DFT results

rVV10 gives FeSi-type RuSi (+3% uniaxial strain along [001], other dimensions held) (remark: doubtful: the gap is so narrow that the bands may be crossed or inverted) a computed VBM–CBM gap of 0.11 eV. In experiments on unstrained RuSi (P213), the band gap is 0.31 eV (activated resistivity).